First-principles data

GGA-PBE predicts that BaPbS2 (11-20) (R-3m) (8.7 Å thick) (remark: doubtful: it includes the strain energy of another functional's geometry) has a surface energy of 0.44 J/m2.
GGA-PBE predicts that an atomically thin sheet of GeMoTe3 (remark: not the ground state; doubtful) has a magnetic moment of 0.55 μB/atom.
optB88-vdW predicts that the (110) surface plane of beta-brass (CuZn) (Pm-3m) (6.2 Å thick) has a surface energy of 1.63 J/m2.
DFT-LDA gives RuCuAl4 (P4/mmm) (remark: doubtful: it includes the strain energy of another functional's geometry) a formation energy of -0.20 eV/atom.
revTPSS gives a neutral native Hf interstitial in HfZr4C2N3 (C2/m) (30-atom simulation cell, with respect to the elemental phases) (remark: doubtful: it includes the strain energy of another functional's geometry) a formation energy of 8.54 eV.
PET-OMat-S (machine-learned potential) predicts that a neutral Te vacancy (site 1 of 4) in SnGe4STe4 (Cm) (30-atom cell, from the pure elements) has a formation energy of 1.53 eV.
GGA-PBEsol gives Zn4Se3S (P-43m) (remark: doubtful: it includes the strain energy of another functional's geometry) an energy of mixing from ZnS and ZnSe in the F-43m structure of 7.287 meV/atom.
TPSS gives the (0001) surface plane of akimotoite (MgSiO3) (R-3) (18.3 Å thick) an electron affinity of 0.85 eV.
revPBE gives the (010) surface of PdSeS (Pca21) (11.4 Å film) an electron affinity of 4.97 eV.
BLYP+D3(BJ) gives the neutral S vacancy in zinc-blende ZnS (F-43m) (in the zinc-rich limit, using a cell of 32 atoms) (remark: doubtful: it includes the strain energy of another functional's geometry) a formation energy of 2.10 eV.
DFT-LDA predicts that NaAgH2F4 (C2/m) has a calculated smallest direct gap of 2.190 eV.
r²SCAN predicts that an atomically thin sheet of ordered GeS0.5Se0.5 (Pmc21) (3-layer stack) (remark: doubtful) has an ionization potential of 4.72 eV. Experiment gives GeS0.5Se0.5 (alloy, Pnma) an ionisation energy of 5.6 eV (XPS).